Task: estimate the MACE-MPA-0 (machine-learned potential) result for antiperovskite La3InO (Pm-3m) (at 1 GPa) (remark: without LO-TO splitting).
Answer: highest zone-center phonon frequency 252 cm-1

Task: estimate the DFT-PBEsol result for the sodium silver platinum chloride NaAgPtCl6 (P312).
Answer: calculated smallest direct gap 1.086 eV

Q: What does DFT-r2SCAN give for the barium strontium palladium germanide BaSrPd2Ge6 (Amm2)?
A: The formation energy is -0.6 eV/atom.

Task: estimate the DFT-PBEsol result for the calcium silver arsenide CaAgAs (P63mc) (remark: without LO-TO splitting).
Answer: highest zone-center phonon frequency 237 cm-1

Q: What does GAM give for MgCd2ZnS4 (R3m)?
A: The hole mass (harmonic mean over directions) is 0.546 m_e, the shear modulus (Hill average) is 20.96 GPa, the Young's modulus (Hill average) is 55.27 GPa, the elastic constant C11 is 83.95 GPa and the elastic constant C12 is 36.85 GPa.

Q: What does MACE-MPA-0 (machine-learned potential) give for Ag3SbO4 (R3c) (remark: doubtful)?
A: The bulk modulus is 72 GPa.

Q: What does DFT-HSE06 give for RuW2C2N (Amm2)?
A: The volume is 10 Å³/atom.

Q: What does DFT-PBEsol give for Cs4BaSr3Bi4 intermetallic (I-42m)?
A: The volume is 49 Å³/atom.

Q: What does vdW-DF-cx give for Sn3H12GaN (R3m) (remark: doubtful: it includes the strain energy of another functional's geometry)?
A: The formation energy is 0.2 eV/atom.

Q: What does DFT-PBEsol give for the barium scandium copper germanide BaScCu2Ge2 (P-3m1)?
A: The lowest optical phonon at the zone centre (negative if imaginary) is 72.67 cm⁻¹, the resistivity from phonons at 300 K (in the basal plane) is 26.75 μΩ cm, the resistivity from phonons at 300 K (along c) is 56.15 μΩ cm, the electron-phonon coupling constant λ is 0.317 and the electrons' mean free path at 300 K is 8.855 nm.

Task: estimate the HSE12s result for Ti3Ag2NiGaAl2 (Amm2).
Answer: volume 16 Å³/atom

Task: estimate the DFT-PBEsol result for ScCd3AlO6 (R3m).
Answer: volume 13 Å³/atom

Q: What does DFT-r2SCAN give for Mg5S3SeTe (Imm2)?
A: The lowest optical phonon at the zone centre (negative if imaginary) is 50.36 cm⁻¹, the mean electronic relative permittivity is 4.170 and the long-wavelength refractive index (mean over directions) is 2.042.

Task: estimate the DFT-PBEsol result for CaPdAg4 (F-43m) (+0.5% biaxial strain in the (111) plane) (remark: without LO-TO splitting).
Answer: highest zone-center phonon frequency 266 cm-1

Q: What does DFT-r2SCAN give for VNiSi (P63/mmc)?
A: The volume is 12 Å³/atom.

Task: estimate the HSE06+BSE result for Li2CdI4 (Cmmm).
Answer: binding energy of the lowest direct exciton 0.430 eV and refractive index at 589 nm with excitons 2.309

Q: What does LAK give for W2Mo2SSe7 (P3m1)?
A: The calculated smallest direct gap is 0.748 eV.

Task: estimate the DFT (LDA) result for Nb10MnRe intermetallic (I4/mmm).
Answer: volume 16 Å³/atom

Q: What does DFT-HSE06 give for NiGe3Se2Te2 (Cm) (on the lattice of SnGe3Se2Te2)?
A: The calculated band gap is 0.0 eV.

Task: estimate the r2SCAN+D3(BJ) result for diphosphorus triselenide (P-3m1).
Answer: formation energy 0.1 eV/atom

In the lab, unstrained PbO (phase not stated) shows a thermal conductivity of 2.77 W/(m K) (ceramic, 310.9 K, bulk density 7.98 g/cm3) and a thermal conductivity of 2.77 W/(m K) (ceramic, 311 K, bulk density 7.98 g/cm3, not fully dense).
Q: What does rev-vdW-DF2 give for α-plumbous oxide (+1.5% uniaxial strain along [001])?
A: The lowest optical phonon at the zone centre (negative if imaginary) is 81.24 cm⁻¹, the mean lattice thermal conductivity at 300 K is 6.955 W/(m K), the lattice thermal conductivity across the c axis at 300 K is 9.804 W/(m K), the lattice thermal conductivity along the c axis at 300 K is 1.258 W/(m K) and the mean lattice thermal conductivity at 300 K with a single isotope of each element is 6.963 W/(m K).

When unstrained InTe (tetragonal TlSe-type, I4/mcm) is measured, the band gap is 0.4 eV (77 K, scanning tunnelling spectroscopy).
Q: What does DFT-HSE06 give for indium(II) telluride (Fm-3m) (-3% uniaxial strain along [111])?
A: The calculated band gap is 0.0 eV.

Q: What does DFT-PBEsol give for beryllium monosulfide (P42/mnm) (+3% biaxial strain in the (001) plane)?
A: The lowest optical phonon at the zone centre (negative if imaginary) is 86.03 cm⁻¹, the mean lattice thermal conductivity at 300 K is 54.91 W/(m K), the lattice thermal conductivity across the c axis at 300 K is 43.65 W/(m K), the lattice thermal conductivity along the c axis at 300 K is 77.44 W/(m K) and the mean lattice thermal conductivity at 300 K with a single isotope of each element is 57.04 W/(m K).

Q: What does r2SCAN+rVV10 give for NiCu7 intermetallic (Fm-3m) (on the lattice of PdCu7)?
A: The density of states within about 0.2 eV of the Fermi level is 0.322 states/eV per atom and the largest spin moment on one atom is 0.000 μB.